{"formula": "LiCaPb2", "sg": "F-43m", "xc": "PBEsol", "density [g/cc]": 6.954, "average distance from each atom to its closest neighbor [angstrom]": 3.295, "lattice parameter along the a axis [angstrom]": 7.610, "mean distance between the lead site and the 8 closest atoms [angstrom]": 3.295}
{"formula": "trigonal AlGaInN3", "sg": "P3m1", "xc": "PBE", "directionally averaged hole effective mass (harmonic mean) [mₑ]": 0.497}
{"formula": "rhombohedral BiSSbTe2", "sg": "R3m", "case": "-2.4% (0001) biaxial strain", "xc": "PBE+D3(BJ)", "cell volume per atom [Å3/atom]": 28.8}
{"formula": "w-BN", "sg": "P63mc", "case": "+0.75% (0001) biaxial strain", "xc": "PBE+D3(BJ)", "lowest zone-center optical phonon frequency (negative if imaginary) [cm⁻¹]": 472.1, "mean high-frequency relative permittivity": 4.617, "experimental value": "unstrained BN (F-43m): electronic permittivity 4.46"}
{"formula": "wurtzite AlSb", "case": "-0.5% (11-20) biaxial strain", "xc": "GW (G0W0 from PBEsol)", "calculated band gap [eV]": 1.46, "experimental value": "unstrained AlSb (zincblende, F-43m): band gap 1.63 eV"}
{"formula": "Ag2Ga2SeS3", "sg": "P1", "case": "P1 order with 58% unlike pairs", "xc": "LDA", "remark": "doubtful: it includes the strain energy of another functional's geometry", "enthalpy of formation [eV per atom]": -0.49}
{"formula": "trigonal Ge3Ni2", "sg": "P-3m1", "xc": "PET-OMat-S (machine-learned potential)", "lowest zone-center optical phonon frequency (negative if imaginary) [cm⁻¹]": 78.13}
{"formula": "cubic AuO2", "sg": "Fm-3m", "xc": "MACE-MPA-0 (machine-learned potential)", "lowest zone-center optical phonon frequency (negative if imaginary) [cm⁻¹]": 311.1}
{"formula": "EuZnAlP2", "sg": "P2/m", "xc": "SevenNet-l3i5 (machine-learned potential)", "remark": "doubtful: it relaxed to a cell whose proportions differ from the given one's by over 8%", "bulk modulus B0 [GPa]": 59}
{"formula": "trigonal Ga6S2Se3Te", "sg": "P321", "case": "-3.6% (0001) biaxial strain", "xc": "PET-OMat-S+D3(BJ) (machine-learned potential)", "cell volume per atom [Å3/atom]": 23.2}
{"formula": "Ga4TeSeS2", "sg": "P3m1", "case": "+1.6% biaxial strain in the (0001) plane, other dimensions held", "xc": "r2SCAN+rVV10", "calculated Eg (direct) [eV]": 0.760}
{"formula": "rhombohedral Co3NiSi4", "sg": "R3", "case": "at p = 1.5 GPa", "xc": "CHGNet 0.3.0 (machine-learned potential)", "cell volume per atom [Å3/atom]": 10.9}
{"formula": "hexagonal AsIW", "sg": "P-6m2", "xc": "LDA", "cell volume per atom [Å3/atom]": 20.7}
{"formula": "tetragonal AlLa2O6Sc", "sg": "I4/m", "case": "-0.8% (001) biaxial strain", "xc": "MACE-MPA-0 (machine-learned potential)", "E_strain [meV atom⁻¹]": 1.504, "average in-plane normal stress (+ tensile, − compressive) [GPa]": -2.500}
{"formula": "trigonal CNb2", "sg": "P-3m1", "case": "+1% (0001) biaxial strain", "xc": "PBE", "lowest zone-center optical phonon frequency (negative if imaginary) [cm⁻¹]": 144.0}
{"formula": "TiSi", "sg": "Cmmm", "xc": "PBEsol", "enthalpy of formation [eV per atom]": -0.62, "experimental value": "TiSi (Pnma): formation enthalpy -164.6 kJ/mol (298 K)"}